Computed values

Mo6PtAl (Pm-3, #200) / EAM (force field) / bulk modulus B_0 231 GPa
Bi2YLuO6 (P3m1) / SevenNet-l3i5 (machine-learned potential) / bulk modulus B_0 125 GPa
Mn3Ni3BiP2 (P-6, #174) / SevenNet-l3i5 (machine-learned potential) / bulk modulus B_0 105 GPa
iron orthovanadate (Cmmm, #65) / SevenNet-0 (machine-learned potential) / bulk modulus B_0 143 GPa; vs experiment: FeVO4 (P2/c): bulk modulus = 174 GPa (high-pressure powder XRD)